We ran PBE on As_{Ge} (site 1 of 5) in ordered Si₀.₅Ge₀.₅ (#44) (10% As substitution) and found that its unit-cell parameter a is 3.964 Å, its lattice constant b is 3.966 Å, its c is 28.00 Å, its average distance from the dopant site to its 4 nearest neighbors is 2.521 Å and its atomic volume change ΔΩ/Ω_0 is 0.229 %.
When yttrium lutetium oxide (YLuO₃) (#161) is calculated with PBE, the unit-cell parameter a is 5.718 Å, the c is 14.98 Å, the density is 7.329 g/cm3 and the average distance from each atom to its closest neighbor is 2.196 Å.
We ran r2SCAN on Ga_{Si} (site 2 of 2) in palladium silicide (Pd₂Si) (#189) (11.1% Ga substitution) and found that its unit-cell parameter a is 6.493 Å, its c is 3.516 Å, its average distance from the dopant site to its 9 nearest neighbors is 2.535 Å and its atomic volume change ΔΩ/Ω_0 is 0.746 %.
We ran PBE on intermetallic Ti₂MnOs (#225) and found that its unit-cell parameter a is 6.094 Å, its density is 10.01 g/cm3, its average distance from each atom to its closest neighbor is 2.639 Å and its average bond length from Os to its 8 closest atoms is 2.639 Å.
In the lab, Mo (Im-3m) shows a = 3.147 Å (body-centred cubic) and a density of 10.22 g/cm³ (bcc, 293 K). When Mo (#229) is calculated with r2SCAN, the unit-cell parameter a is 3.153 Å, the density is 10.16 g/cm3, the average distance from each atom to its closest neighbor is 2.731 Å and the shortest interatomic distance is 2.731 Å.
We ran PBEsol on Au_{Ni} (next to 4 Fe, 4 Ni and 4 Pt) in intermetallic MnFe₂Pt₄Ni₅ (#99) (10% Au substitution) and found that its unit-cell parameter a is 3.787 Å, its c is 10.67 Å, its average distance from the dopant site to its 12 nearest neighbors is 2.655 Å and its atomic volume change ΔΩ/Ω_0 is 2.392 %.
Experimentally, AlNb3 (Pm-3n) has a = 5.19 Å (powder). We ran PBEsol on A15 AlNb₃ (#223) and found that its unit-cell parameter a is 5.140 Å.
When SnIn₂SiO₇ (#8) is calculated with PBEsol, the unit-cell parameter a is 6.563 Å, the lattice constant b is 8.875 Å, the c is 5.124 Å, the density is 5.532 g/cm3, the average distance from each atom to its closest neighbor is 1.835 Å and the β angle of the conventional unit cell is 100.8 °.